Calculated properties

| compound | symmetry | case | functional | volume [Å³ per atom] | measured |
|---|---|---|---|---|---|
| BaFe2TiO6 | R3 | +1% uniaxial strain along [0001] | PET-OMat-S (machine-learned potential) | 12.4 | - |
| C40 TaSi₂ | P6₄22, hexagonal | - | GGA-PBEsol | 14.3 | volume = 14.47 Å³/atom (diffraction) |